Crystal  Space group  System  experimental value  Functional  Remark  Calculated band gap Eg [eV]
Mg3Zn2In  -  (110) film, about 9 Å thick (on the ordered crystal's own axes), with Ca for the outermost Mg  -  SG4  -  0.00
CdGaAsS  No. 160  (11-20)-oriented surface, 8.1 Å slab  -  hybrid DFT (HSE06)  -  2.34
Sr2ZrMnO6  Fm-3m  -  -  mBJ  not the ground state  2.68
MgZnO2  No. 26  (010)-oriented surface, 11.2 Å slab  MgZnO2 (alloy, P63mc): band gap = 4.5 eV (film)  HSE06@PBE  -  3.49
K2PdTe2  Cmc21  -  -  DFT (r2SCAN)  -  1.08
TiWP2  No. 164  (11-20)-oriented surface, 11.2 Å slab  -  hybrid DFT (HSE06)  -  0.00
Ag2CdGeSeTe3  No. 40  -  -  HSE12  -  0.73
Sc5SeS5  No. 12  -  -  HISS  -  0.00
Ga2PSb  I-42d  (110) surface, 4.1 Å film  -  HISS  -  2.32
BaSrZnSeO6  No. 216  -  -  HSEsol  -  1.80
Mg2La3Pt2AuIn  No. 38  (010)-oriented surface, 13.2 Å slab  -  hybrid DFT (HSE06)  -  0.00
Hg6TeS5  No. 1  -  -  DFT (PBEsol)  -  0.78